First-principles data

Formula  Space group  Case  Theory  Mean atomic volume [Å3/atom]  observed
Pb4MgSe3Te2  R3m, rhombohedral  -  PET-OMAD-S (machine-learned potential)  28.7  -
B2 IrAl  Pm-3m, cubic  at p = 8 GPa  revTPSS  13.0  -
Cs3CoBr5  I4/mcm  -  SevenNet-0 (machine-learned potential)  41.5  volume 37.39 Å³/atom (diffraction)
Au2Bi  P63/mmc  at 1 GPa  r2SCAN  21.7  Au2Bi (Fd-3m) at ambient pressure: volume 20.87 Å³/atom (diffraction)
InAlO3  R3m  -2% biaxial strain in the (11-20) plane  PBEsol  10.7  -
PtNiAgCu5  Pmm2, orthorhombic  uniaxial [001] strain of -0.75%  PBE  13.0  -
Ta4C5  I4/m, tetragonal  -  PBE  12.1  -
SrAg2Si2  I4/mmm, tetragonal  -  PET-OMat-S (machine-learned potential)  20.5  volume 20.11 Å³/atom (diffraction)
Ga4NAs3  P3m1, trigonal  -  GFN1-xTB (tight binding)  21.2  -
Hg2PbP2  P-4m2, tetragonal  at p = 6 GPa  PBE  22.1  -
Bi2O3  P-3m1  at 3 GPa  PET-OMAD-S (machine-learned potential)  14.8  Bi2O3 (P-421c) at ambient pressure: volume 16.88 Å³/atom (diffraction)
Ba3HfZr2O9  Cmmm, orthorhombic  -  PBE  15.1  -
ordered SrHf0.5Ti0.5O3  Amm2, orthorhombic  -  r2SCAN  13.1  -
ordered Ta0.5Nb0.5MoIr2Si2  Pm, monoclinic  (001) plane strained biaxially by -0.8%  PBEsol  14.2  -
Sc2InHf2N5  R-3m, rhombohedral  at p = 3 GPa  PBE  12.9  -
Ta3Nb4N7  I4/mmm, tetragonal  I4/mmm ordered phase, 19% dissimilar pairs  PET-OMat-S (machine-learned potential)  11.0  -